Simulation summary

Compound  Space group  Case  Theory  Remark  Result  experimental value
Sc2Sn3Sb2S12  C2/m  -  HSE06+D3  -  calculated band gap 0.5 eV  -
Cu₂TaO₄  I4₁/amd  -  DFT (r2SCAN)  -  volume 13 Å³/atom  -
SrMgAsF  P4/nmm  -  AFQMC on cohesion (with the RPA's size correction)  -  cohesive energy by AFQMC 4.00 eV per atom; share of the cohesive energy that comes from correlation 31 %  -
Mg₂Fe₆Ni₆As₇  P6̄  -  DFT (r2SCAN)  -  calculated band gap 0.0 eV  -
HfFe₃As₄  Pm  -  DFT (r2SCAN)  -  net moment 0.0 μB/atom  -
L12 CrPt₃ (221)  Pm3̄m  -  DFT (r2SCAN)  -  work function 4.9 eV  -
Al₂WN₄  Cc  -  DFT (r2SCAN)  -  net moment 0.0 μB/atom  -
K₂SnN₂  Ibam  -  the learned potential PET-MAD, at its own relaxed structure and not DFT's  -  volume in a learned potential, at its own relaxed structure 20.26 Å³ per atom; formation energy in a learned potential, at its own relaxed structures -0.021 eV per atom; energy above rivals in a learned potential, at its own relaxed structures 274 meV per atom  -
TaNb₂  I4/mmm  -  r2SCAN+DMFT at 600 K with a fixed double counting  -  magnetic ions' share of the states at the poorer edge of the gap by DMFT, taken as 0 if there is no gap or a wide band sets it 0.00 %  -
Mg₄HfN₄  P1  -  DFT (r2SCAN)  -  density 5.16 g/cm³; energy above competing phases 83 meV/atom; cohesive energy 4.77 eV/atom  -
Fe₂NiPt (102)  P4/mmm  -  DFT (r2SCAN)  -  surface energy 1.9 J/m2  -
GaHf₃N₅  I4̄m2  -  DFT (r2SCAN)  -  density 10.01 g/cm³; energy above competing phases 204 meV/atom; cohesive energy 6.50 eV/atom; states at Fermi level 0.14 per eV per atom  -
Gd2SnO5  P21/c  -  r2SCAN+rVV10  -  density 7.89 g/cm³; energy above competing phases 44 meV/atom; cohesive energy 6.40 eV/atom  -
Ta₄N  I4/mmm  -  DFT (r2SCAN)  -  net moment 0.0 μB/atom  -
AuCrF7  P-1  -  r2SCAN+U+rVV10  -  volume 13 Å³/atom  -
Mn₃Ni  P4̄m2  -  r2SCAN, by a search for non-collinear orders  -  net moment with spins free to turn 0.00 μB per formula unit  -
Cu₃SF  P1̄  -  r2SCAN+rVV10  the magnetic order is undecided  net moment 0.1 μB/atom  -
Mn5Fe2S8  Cm  -  DFT (r2SCAN)  -  volume 21 Å³/atom  -
CoPdGe  Pnma  double counting: fixed, bands: pbesol, kelvin: 600  PBEsol+DMFT at 600 K with a fixed double counting, paramagnetic  -  paramagnet's gap by DMFT 0.0 eV; mass enhancement by DMFT 1.52; electronic heat capacity coefficient γ by DMFT, per formula unit 9.8 mJ/(mol K²); paramagnet's largest lasting local moment along one axis by DMFT 0.33 μB; largest instantaneous local moment along one axis by DMFT 1.41 μB  -
Li₂HfTeO₆  R3  -  hybrid DFT (HSE06)  -  calculated least direct gap 5.55 eV; calculated band gap with spin-orbit coupling 5.15 eV  band gap = 3.98 eV (powder)
CuSeO₄  Pnma  -  r2SCAN+U+rVV10  -  net moment 0.0 μB/atom  -
HgBeSe₂  P3₁21  -  r2SCAN+rVV10  -  energy of formation -0.5 eV/atom  -
MgNb₃Mn₃Be₅  P3m1  double counting: fixed, bands: r2scan, kelvin: 600  r2SCAN+DMFT at 600 K with a fixed double counting, paramagnetic  -  paramagnet's gap by DMFT 0.0 eV; mass enhancement by DMFT 1.20; electronic heat capacity coefficient γ by DMFT, per formula unit 16.8 mJ/(mol K²); paramagnet's largest lasting local moment along one axis by DMFT 0.20 μB; largest instantaneous local moment along one axis by DMFT 1.93 μB  -
ZnWSiN₄  Pc  -  DFT (r2SCAN)  -  density 6.06 g/cm³; energy above competing phases 145 meV/atom; cohesive energy 5.36 eV/atom  -
CuBe₄O₅  Imma  -  hybrid DFT (HSE06)  the magnetic order is undecided  largest atomic moment 0.72 μB; magnetisation 0.00 T; lead of parallel spins over the best other order -1 meV per magnetic atom  -
V4SbTe3  P63/mmc  -  r2SCAN+rVV10  -  energy of formation -0.5 eV/atom  -
CsNbN2  Fd-3m  (111) surface  DFT (r2SCAN)  -  surface energy 1.2 J/m2  -
Mn₅TeCl₉  P2₁2₁2  -  r2SCAN+rVV10  -  calculated band gap 0.9 eV  -
W₃CrPt₈  Pmmm  -  DFT (r2SCAN)  -  largest atomic moment 3.04 μB; magnetisation 0.00 T; size of the spin polarisation at Fermi level 0.00 %; lead of parallel spins over the best other order -144 meV per magnetic atom  -
MgNi2Pd9Te2  P4/mmm  -  DFT (PBEsol)  -  largest atomic moment 0.91 μB; magnetisation 0.00 T; size of the spin polarisation at Fermi level 0.00 %; lead of parallel spins over the best other order -5 meV per magnetic atom  -
NaAuHfO₃  P2₁/c  -  DFT (r2SCAN)  -  volume 14 Å³/atom  -
keithconnite (Pd₂₀Te₇)  -  -  DFT (r2SCAN)  -  net moment 0.0 μB/atom  -